DFT results

Formula & Space group & System & measured & Functional & Remark & Result \\
\hline
Se6 Sn2 Ta1 & P$\bar{3}$m1, trigonal & +2% isotropic strain within the (0001) plane & - & PBE+D3(BJ) & - & volume 24.7 Å³ per atom \\
Co1 Ni2 Pt1 Si4 & Pm, monoclinic & [100] axis strained uniaxially by +1.6% & - & PBEsol & - & volume 12.6 Å³ per atom \\
Mo1 N2 Ti1 & P$\bar{6}$m2, hexagonal & in the ZrMoN$_{2}$ lattice & - & optB88-vdW & - & density of states within about 0.2 eV of the Fermi level 0.527 states/eV per atom; mean Fermi velocity 3.361 10⁵ m/s \\
Al1 B4 Ga1 Mn4 & C2/m, monoclinic & - & - & r2SCAN & - & density of states within about 0.2 eV of the Fermi level 0.593 states/eV per atom; spin polarisation near the Fermi level -41.41 %; largest spin moment on one atom 2.426 μB \\
Br1 Cl2 Cs3 & Immm, orthorhombic & [100] axis strained uniaxially by -3.6% & - & r2SCAN & doubtful & hole mass (harmonic mean over directions) 1.645 m_e \\
CaMnFeP2 & I-4m2 & +2% biaxial strain in the (001) plane & - & PBEsol & - & volume 14.4 Å³ per atom \\
Bi2 Ga1 In1 O6 & P$\bar{6}$m2, hexagonal & - & - & SCAN & - & calculated smallest direct gap 2.182 eV \\
Al1 As1 Ga1 P1 & R3m, rhombohedral & -1% isotropic strain within the (11$\bar{2}$0) plane & - & HSE06@PBE & - & calculated band gap 1.82 eV \\
Mg4SiGe & P4/mmm & - & - & PBE & - & volume 21.7 Å³ per atom \\
orthorhombic tridymite (SiO2) & C2221 & +4.5% uniaxial strain along [010] & - & PBEsol & - & energy relative to the unstrained cell 5.957 meV/atom; uniaxial stress, positive in tension 3.258 GPa \\
Fe1 Ni1 O3 & R$\bar{3}$, rhombohedral & (10$\bar{1}$0) biaxial strain, ε$_{∥}$ = +2%, ε$_{⊥}$ = 0 & - & PBE & - & mean distance to the nearest neighbour 1.912 Å; shortest distance from Fe to its first shell of neighbours 1.891 Å; longest distance from Fe to its first shell of neighbours 1.949 Å \\
Nb1 S8 V1 W2 & P3m1, trigonal & +1.5% isotropic strain within the (0001) plane & - & vdW-DF2 & doubtful: the average over energy may be far from the value at the Fermi level itself, and can even change the other way & density of states within about 0.4 eV of the Fermi level 0.301 states/eV per atom; spin polarisation near the Fermi level -14.80 % \\
Al1 Er6 Mn22 & Fm$\bar{3}$m, cubic & - & - & PBE & - & lattice constant a 11.97 Å \\
As2 Co1 Mn1 Sb2 & Pm, monoclinic & under 16 GPa pressure & - & r2SCAN & - & density of states within about 0.2 eV of the Fermi level 0.423 states/eV per atom; spin polarisation near the Fermi level -51.74 %; largest spin moment on one atom 2.014 μB \\
Ga2SeS & P-6m2 & -1% uniaxial strain along [1-100] & - & HSE06@PBE & - & calculated band gap 1.91 eV \\
As1 Ga2 Sb1 & R3m, rhombohedral & [0001] axis strained uniaxially by +3% & - & r²SCAN+rVV10 & - & density of states within about 0.2 eV of the Fermi level 0.017 states/eV per atom \\
GaAlP2 & P3m1 & -2% uniaxial strain along [11-20] & - & r2SCAN & - & volume 20.2 Å³ per atom \\
tungsten(IV) oxide & P6$_{3}$/mmc, hexagonal & - & - & LDA & - & calculated smallest direct gap 1.477 eV \\
C1 Pb1 Si1 Sn1 & R3m, rhombohedral & under 4.5 GPa pressure & - & LDA & - & density of states within about 0.2 eV of the Fermi level 0.334 states/eV per atom \\
Cd1 S1 Se1 Zn1 & Pmm2, orthorhombic & - & Cd0.5Zn0.5S0.5Se0.5 (wurtzite, P63mc): band gap 2.45 eV (film, 300 K, optical transmission) & r2SCAN & - & calculated band gap 1.46 eV \\
L10 NiFe & P4/mmm, tetragonal & (001) biaxial strain, ε$_{∥}$ = +1%, ε$_{⊥}$ = 0 & unstrained Fe0.5Ni0.5 (alloy, Fm-3m): saturation moment per atom 1.69 μB (experimental value quoted from Swartzendruber et al.) & PW91 & - & net moment 1.64 μB per atom \\
Hf1 Ti1 & Pmm2, orthorhombic & [100] axis strained uniaxially by -1% & - & PET-OMat-S (machine-learned potential) & - & volume 19.7 Å³ per atom \\
Hf1 N2 Ru1 & P$\bar{6}$m2, hexagonal & in the HfZrN$_{2}$ lattice & - & PBEsol & - & calculated band gap 0.00 eV \\
Al4 Hf1 O10 Ti1 & Amm2, orthorhombic & -2.4% isotropic strain within the (001) plane & - & MACE-MPA-0+D3(BJ) (machine-learned potential) & - & energy relative to the unstrained cell 14.19 meV/atom; mean in-plane stress, positive in tension -9.092 GPa \\
B7 N8 Sc1 & Cm, monoclinic & - & - & LDA & - & calculated band gap 0.94 eV \\
PbZnI4 & P3m1 & using the PbCdI4 cell parameters & - & PBEsol+D3 & - & mean electron mass 0.48 electron masses \\
tsumoite (bismuth monotelluride) & - & +2.4% isotropic strain within the (0001) plane & unstrained BiTe (P-3m1): volume 33.89 Å³/atom (diffraction) & GFN1-xTB (tight binding) & - & volume 31.3 Å³ per atom \\
rock-salt carborundum & Fm$\bar{3}$m, cubic & - & SiC (R3m): volume 10.36 Å³/atom (diffraction) & rev-vdW-DF2 & - & volume 8.3 Å³ per atom \\
Fe1 Mn1 Ni1 & P3m1, trigonal & - & - & PBEsol & - & energy of formation 0.02 eV per atom \\
CdHgSeTe & P3m1 & -1.5% uniaxial strain along [0001] & - & PET-OMAD-S (machine-learned potential) & without LO-TO splitting & top optical phonon 162 cm⁻¹ \\
Ge6 Se1 Sn1 Te6 & Cm, monoclinic & [100] axis strained uniaxially by +1.5% & - & HSE06@PBE & - & calculated smallest direct gap 0.662 eV \\
GaIn2PAs2 & I-4m2 & - & - & PBE+D4 & - & volume 25.8 Å³ per atom \\